PBE+D3 predicts that rutile magnesium fluoride (-3% [100] uniaxial strain) has an E_strain of 2.411 meV/atom and a uniaxial stress (tension positive) of -2.038 GPa. CHGNet 0.3.0 (machine-learned potential) predicts that Cu2PH (P-6m2) (at 6 GPa) has a volume of 13.4 A^3/atom. PBEsol predicts that PtNiAl3 (P3m1) (+3% (0001) biaxial strain, out-of-plane dimension fixed) has a theoretical energy gap of 0.00 eV. LDA predicts that berndtite (tin disulfide) (P-3m1) (at 1.5 GPa) has a volume of 20.9 A^3/atom. RPBE predicts that HfTaO4 (I-4m2) (at 12 GPa) has a density of states within about 0.2 eV of the Fermi energy of 0.468 states/eV per atom. PBE+U gives LiMnPO4 (P-42c) (remark: doubtful: it includes the strain energy of another functional's geometry) a ΔE relative to the I-4 configuration of 4.873 meV/atom. MACE-MPA-0 (machine-learned potential) gives rock-salt tin arsenide a volume of 23.9 A^3/atom. PBE predicts that Fe (iron) (Fm-3m) (remark: doubtful) has a max. atomic spin moment m_s of 1.048 μB. Measurements on Fe (γ, Fm-3m) find an ordered moment of 0.7 μB (for Fe, neutron diffraction). PBEsol predicts that TiTaNbCo9 (P4mm) (+1% biaxial strain in the (001) plane) has a density of states within about 0.4 eV of the Fermi energy of 1.191 states/eV per atom. PBEsol gives NiAs-type manganese telluride ((0001) biaxial strain, ε = -3%) a mean magnitude of the group velocity on the Fermi surface of 3.440 10⁵ m/s and a max. atomic spin moment m_s of 3.826 μB. Experimentally, unstrained MnTe (hexagonal NiAs type, P63/mmc) has an ordered moment of 4.8 μB (for Mn, neutron diffraction). rVV10 predicts that VFeP2S6 (C2) (at 3 GPa) has a lattice parameter a of 5.757 Å, a cell length b of 10.35 Å, a unit-cell parameter c of 6.379 Å, a density ρ of 3.298 g cm⁻³, a ⟨d_NN⟩ of 2.128 Å and a smallest first-neighbour distance of iron of 2.387 Å. PBE predicts that WZrRuN3 (P-6) has a density of states within about 0.2 eV of the Fermi energy of 0.709 states/eV per atom. WC predicts that Cd3Al2Ge3C2 (P-6m2) (at 3 GPa) has a density of states within about 0.2 eV of the Fermi energy of 0.414 states/eV per atom. PBEsol predicts that Ba2OsGaO6 (Fm-3m) (remark: not the ground state) has a bulk modulus B_0 of 170 GPa. MACE-MPA-0 (machine-learned potential) predicts that AuLiGa (F-43m) (with the lattice vectors of AuZnGa) has a VRH shear modulus G of 4.52 GPa, an E_Hill of 13.16 GPa, an elastic modulus C11 of 58.06 GPa, an elastic modulus C12 of 43.35 GPa, an elastic modulus C44 of 3.23 GPa and a Voigt-Reuss-Hill Poisson ratio ν_VRH of 0.455. PBE+D3(BJ) predicts that Mo3VS8 (Imm2) (+0.5% [001] uniaxial strain) has a volume of 17.0 A^3/atom.